First-principles data

formula  space group  case  functional  V/N [Å³ per atom]  measured
C8H18N2O4  C2/m  at 6 GPa  HSE06+D3(BJ)  6.6  C8H18N2O4 (C2/m) at ambient pressure: volume = 8.38 Å³/atom (298 K, diffraction)